First-principles data

- B1 lithium chloride, at 5 GPa: PBE+D3 V/N 14.8 Å3/atom; vs measured: LiCl (Fm-3m) at ambient pressure: volume 17.00 Å³/atom (diffraction)